First-principles data

| Formula | Space group | System | Functional | Volume [Å^3/atom] | lab value |
|---|---|---|---|---|---|
| Ga$_{2}$Sc$_{3}$Si | Cmcm | - | r²SCAN | 19.3 | - |
| HgAg$_{2}$P$_{2}$ | Cmcm | - | r2SCAN+rVV10 | 21.3 | - |
| ScLiS$_{2}$ | R$\bar{3}$m | - | r²SCAN | 17.9 | - |
| α-copper indium diselenide | - | - | r²SCAN | 24.6 | volume = 24.29 Å³/atom (diffraction) |
| TcBaP | P4/nmm | - | r²SCAN | 27.8 | - |
| Y$_{2}$C$_{12}$Te$_{3}$ | P$\bar{3}$ | - | r2SCAN+rVV10 | 16.5 | - |
| Re$_{2}$TiLu$_{2}$Si$_{4}$ | P2$_{1}$/c | - | GGA-PBE | 16.2 | - |
| Cr$_{2}$Lu$_{3}$Cs$_{5}$S$_{10}$ | C2/m | - | r2SCAN+rVV10 | 25.5 | - |
| TmFeNi3B4 | Pmm2 | - | GGA-PBE | 9.8 | - |
| cubic perovskite HgCsCl$_{3}$ | - | - | r²SCAN | 30.2 | volume = 32.20 Å³/atom (diffraction) |
| TlSc(SeO4)2 | P-3m1 | - | r²SCAN | 17.2 | - |
| TiBi$_{2}$O$_{5}$ | I4mm | - | rev-vdW-DF2 | 17.2 | - |
| LiGdS2 | I41/amd | - | r²SCAN | 21.2 | - |
| Ag$_{3}$SbTe$_{3}$ | Cc | - | r2SCAN+rVV10 | 28.3 | - |
| PtPdI$_{4}$ | C2/c | - | optB86b-vdW | 31.6 | - |
| Ba3CaAs3 | R3c | no spin | HSEsol | 31.8 | - |
| Na3SbO4 | P2/c | no spin | GGA-PBE | 12.8 | Na3SbO4 (P2/c): volume = 12.21 Å³/atom (diffraction) |
| Rh$_{2}$Er$_{6}$CaPo$_{2}$ | Imm2 | - | r²SCAN | 27.4 | - |
| BaHgIn | Pnma | - | r²SCAN | 31.9 | - |
| GaLiSi | F$\bar{4}$3m | - | GGA-PBE | 16.9 | volume = 18.83 Å³/atom (diffraction) |
| cesium tetrachlorogallate | I$\bar{4}$ | - | optB86b-vdW | 29.7 | CsGaCl4 (Pnma): volume = 31.91 Å³/atom (diffraction) |
| Ti$_{2}$CrMn$_{2}$N$_{5}$ | R3m | - | r2SCAN+rVV10 | 10.2 | - |
| gadolinium trihydride | P6$_{3}$/mmc | - | r²SCAN | 10.0 | GdH3 (P-3c1): volume = 10.13 Å³/atom (diffraction) |
| barium iodide | I4$_{1}$/amd | - | GGA-PBE | 63.3 | BaI2 (Pnma): volume = 42.18 Å³/atom (diffraction) |